Simulation summary

compound & symmetry & system & functional & remark & result & measured \\
\hline
AuSn intermetallic & R-3m & - & GGA-PBEsol & - & mean density of states in a window of roughly ±0.2 eV centred on E$_F$ 0.413 states/eV per atom; average Fermi velocity 13.51 10⁵ m/s; G$_H$ 15.72 GPa; VRH Young's modulus 43.91 GPa; total energy with respect to the P63/mmc structure 60.58 meV per atom & AuSn (δ, P63/mmc): Young's modulus 71 GPa (bulk specimen, resonance) \\
Zr$_2$CN & R-3m & +1.5% isotropic strain within the (0001) plane & r²SCAN & - & mean density of states in a window of roughly ±0.2 eV centred on E$_F$ 0.240 states/eV per atom; average Fermi velocity 8.511 10⁵ m/s & - \\
Si$_4$GeC$_3$ & P-43m & - & r²SCAN & doubtful & mean density of states in a window of roughly ±0.2 eV centred on E$_F$ 0.079 states/eV per atom & - \\
Ge$_2$SiC & Cm & +1.5% axial strain in the [001] direction & GGA-PBEsol & - & mean density of states in a window of roughly ±0.2 eV centred on E$_F$ 0.106 states/eV per atom; energy relative to the unstrained structure 1.728 meV per atom; tension-positive uniaxial stress 2.302 GPa & - \\
B2 AuTi & Pm-3m & - & GGA-PBE & - & mean density of states in a window of roughly ±0.2 eV centred on E$_F$ 1.197 states/eV per atom; average Fermi velocity 2.699 10⁵ m/s; spin polarization ratio near the Fermi energy 24.83 %; largest local magnetic moment (spin contribution) 0.578 μ_B & AuTi (orthorhombic Pmma): ordered moment 0.15 μB (for Ti, neutron diffraction) \\
VNbC$_2$ (vanadium niobium carbide) & P-6m2 & -3% isotropic strain within the (0001) plane & AM05 & - & mean density of states in a window of roughly ±0.2 eV centred on E$_F$ 0.928 states/eV per atom; average Fermi velocity 2.759 10⁵ m/s; largest local magnetic moment (spin contribution) 0.001 μ_B & - \\
CuIn4 & I4/mmm & +1% uniaxial strain along [001] & AM05 & - & mean density of states in a window of roughly ±0.2 eV centred on E$_F$ 0.404 states/eV per atom & - \\
WSe$_3$ (tungsten selenide) & Pm-3m & - & rev-vdW-DF2 & - & mean density of states in a window of roughly ±0.2 eV centred on E$_F$ 0.761 states/eV per atom & - \\
NbPF & Cmmm & -3.6% uniaxial strain along [010] & GGA-PBE & - & mean density of states in a window of roughly ±0.2 eV centred on E$_F$ 0.499 states/eV per atom & - \\
Cr$_2$Nb$_2$CN & P4mm & -2.25% isotropic strain within the (001) plane & r²SCAN & - & mean density of states in a window of roughly ±0.2 eV centred on E$_F$ 0.333 states/eV per atom; energy relative to the unstrained structure 25.94 meV per atom; mean in-plane stress (negative in compression) -17.26 GPa & - \\
W$_2$Re intermetallic & Fmmm & +1% isotropic strain within the (001) plane & LDA & - & mean density of states in a window of roughly ±0.2 eV centred on E$_F$ 0.784 states/eV per atom; average Fermi velocity 6.623 10⁵ m/s & - \\
Ni$_3$Fe intermetallic & R-3m & +2% axial strain in the [11-20] direction & LDA & - & mean density of states in a window of roughly ±0.2 eV centred on E$_F$ 1.371 states/eV per atom; average Fermi velocity 2.494 10⁵ m/s; spin polarization ratio near the Fermi energy -50.05 %; largest local magnetic moment (spin contribution) 2.208 μ_B & unstrained Ni3Fe (phase not stated): ordered moment 2.91 μB (for Fe) \\
MgAg$_2$ intermetallic & Immm & - & WC & - & mean density of states in a window of roughly ±0.2 eV centred on E$_F$ 0.293 states/eV per atom; average Fermi velocity 12.31 10⁵ m/s & - \\
rutile NbO$_2$ & P4$_2$/mnm & at a pressure of 12 GPa & GGA-PBEsol & - & mean density of states in a window of roughly ±0.2 eV centred on E$_F$ 0.464 states/eV per atom & - \\
Au$_3$Ag$_2$In$_2$Sn$_3$ intermetallic & Pm & at a pressure of 3 GPa & r²SCAN & - & mean density of states in a window of roughly ±0.2 eV centred on E$_F$ 0.354 states/eV per atom & - \\
Zr$_2$Ni intermetallic & I4/mcm & at a pressure of 4.5 GPa & PW91 & - & mean density of states in a window of roughly ±0.2 eV centred on E$_F$ 1.042 states/eV per atom & - \\
GaSe & P63/mmc & - & LDA & - & mean density of states in a window of roughly ±0.2 eV centred on E$_F$ 0.277 states/eV per atom & - \\
TiMoN2 & P-6m2 & -1% biaxial strain in the (0001) plane & GGA-PBE & - & mean density of states in a window of roughly ±0.2 eV centred on E$_F$ 0.323 states/eV per atom; average Fermi velocity 2.126 10⁵ m/s & - \\
Ti$_3$Al$_5$ intermetallic & Pmmm & - & r²SCAN & - & mean density of states in a window of roughly ±0.2 eV centred on E$_F$ 0.522 states/eV per atom & - \\
Nb$_3$TaC$_2$N$_2$ & Pmm2 & -2.25% isotropic strain within the (100) plane & GGA-PBEsol & doubtful: the k-mesh, or the interpolation on it, may be too coarse & mean density of states in a window of roughly ±0.2 eV centred on E$_F$ 0.438 states/eV per atom & - \\
AlB2-type YB$_2$ & P6/mmm & - & GGA-PBE & - & mean density of states in a window of roughly ±0.2 eV centred on E$_F$ 0.323 states/eV per atom; average Fermi velocity 6.043 10⁵ m/s; G$_H$ 154.0 GPa; VRH Young's modulus 352.6 GPa; elastic stiffness constant C$_{11}$ 366.9 GPa; elastic stiffness constant C$_{12}$ 49.94 GPa & - \\
AlTiO3 & R3c, No. 161 & - & r²SCAN & - & mean density of states in a window of roughly ±0.2 eV centred on E$_F$ 0.504 states/eV per atom; spin polarization ratio near the Fermi energy 100 %; largest local magnetic moment (spin contribution) 0.702 μ_B & - \\
NiAs-type AlAs & - & - & WC & - & mean density of states in a window of roughly ±0.2 eV centred on E$_F$ 0.207 states/eV per atom; average Fermi velocity 6.445 10⁵ m/s; total energy per atom referenced to the zinc-blende (B3) structure 185.9 meV per atom & - \\
Sn$_3$Ge$_5$ (tin germanide) & P-43m & - & GGA-PBE & - & mean density of states in a window of roughly ±0.2 eV centred on E$_F$ 0.066 states/eV per atom & - \\